First-principles data

With DFT (r2SCAN), we obtain for ScCsRb₂F₆ (space group I4/m) (ε_biax = +1.2% in the (110) plane) a calculated Eg^dir of 6.971 eV.

With DFT (PBEsol), we obtain for GeScInSe4 (space group I-4m2) a ρ_calc of 5.553 g/cm3, an average nearest-neighbor distance ⟨dNN⟩ of 2.694 angstrom, a lattice parameter a of 5.474 angstrom, a length of lattice vector c of 10.94 angstrom and an average distance from the Sc site to its 6 nearest neighbors of 2.720 angstrom.

With DFT (PBE), we obtain for a sheet of SnSe2 an ionization potential of 6.2 eV.

With DFT (PBE), we obtain for Ag₃LiCl₄ (space group C2/m) (ε_biax = -1.5% in the (001) plane) (remark: doubtful) a hole effective mass mh* harmonically averaged over directions of 0.907 m₀.

With DFT (r2SCAN), we obtain for alpha-lithium gallate (-1.2% strain applied along the [112̄0] axis) (remark: doubtful) a hole effective mass mh* harmonically averaged over directions of 1.257 m₀.

With DFT (PBEsol), we obtain for InAlS3 (space group R-3) an atomic volume of 19 A^3/atom.

With SevenNet-0 (machine-learned potential), we obtain for Lu₂YLaO₆ (space group P3̄m1) a ΔHf of -3.6 eV per atom.

Calculations on rock-salt lead telluride (space group Fm3̄m) (biaxially strained by +2.4% in the (111) plane, cell otherwise fixed) with DFT (PBEsol) yield a ΔE vs. the undeformed cell of 10.91 meV per atom and a mean in-plane stress σ∥ (positive = tensile) of 2.163 GPa.

With MACE-MPA-0 (machine-learned potential), we obtain for SrTiO₃ (STO) (space group P4mm) (ε_biax = -0.8% in the (001) plane) an atomic volume of 12 A^3/atom. When unstrained SrTiO3 (Pm-3m) is measured, the volume is 11.85 Å³/atom (diffraction).

With DFT (PBEsol), we obtain for BiAgCs₂F₆ (space group Fm3̄m) a softest optical mode frequency at q = 0 (negative if unstable) of -40.94 cm-1.

With r2SCAN+rVV10, we obtain for a sheet of HgGeSe₂ (remark: doubtful) an ionization potential of 5.7 eV.

With DFT (PBEsol), we obtain for a sheet of MoSe2 (-2.4% uniaxial strain in its plane, at right angles to a shortest lattice vector) a softest optical mode frequency at q = 0 (negative if unstable) of 167.5 cm-1.